Calculated properties

| Formula | Space group | Case | Theory | Remark | Result | experimental value |
|---|---|---|---|---|---|---|
| AuB | I4/mmm, no. 139 | - | LDA (VWN) | - | D(E) averaged from about 0.2 eV below to about 0.2 eV above EF 0.262 states/eV per atom; Fermi-surface average of vF 10.15 10⁵ m/s | - |
| wurtzite InP | P63mc, no. 186 | shear strain of +3% between the [11-20] and [0001] directions | GFN1-xTB (tight binding) | without LO-TO splitting | highest optical phonon frequency at Γ 337 cm^-1 | unstrained InP (zinc blende (B3), F-43m): highest zone-centre phonon 306.9 cm⁻¹ (confocal micro-Raman) |
| Fe3Si4 | I4/mmm | - | PET-OMat-S (machine-learned potential) | without LO-TO splitting | highest optical phonon frequency at Γ 478 cm^-1 | - |
| Cs2SnCl5Br | I4mm | - | GGA-PBEsol | - | C33 16.37 GPa; C44 7.33 GPa; ν_VRH 0.264; longitudinal sound velocity vl (polycrystalline) 2.250 km/s; transverse acoustic velocity vT in polycrystalline form 1.274 km/s; θD from the mean sound velocity 133.3 K | - |